Simulation summary

fcc titanium
functional: PET-OMat-S (machine-learned potential)
volume: 17 Å³ per atom
lab value: Ti (P63/mmc): volume = 17.66 Å³/atom (diffraction)

rock salt barium sulphide, uniaxially strained by -1% along [110]
functional: AM05
volume: 32 Å³ per atom
lab value: unstrained BaS (Fm-3m): volume = 32.58 Å³/atom (diffraction)

PtNbSe4 (P2/m)
functional: GFN1-xTB (tight binding)
volume: 18 Å³ per atom

HfTi2SiO8 (P2/m)
functional: SevenNet-l3i5 (machine-learned potential)
volume: 10 Å³ per atom

stannite copper cadmium tin selenide, uniaxially strained by +2% along [110]
functional: PET-MAD-S 1.6+D3(BJ) (machine-learned potential)
volume: 24 Å³ per atom
lab value: unstrained Cu2CdSnSe4 (I-42m): volume = 24.26 Å³/atom (diffraction)

Ge3SiO8 (P2/m), +0.8% uniaxial strain along [001]
functional: PET-OMat-S (machine-learned potential)
volume: 9 Å³ per atom

TiSi (Cmmm)
functional: LDA
volume: 14 Å³ per atom

Tl2NCl (Pmn21)
functional: rev-vdW-DF2
volume: 24 Å³ per atom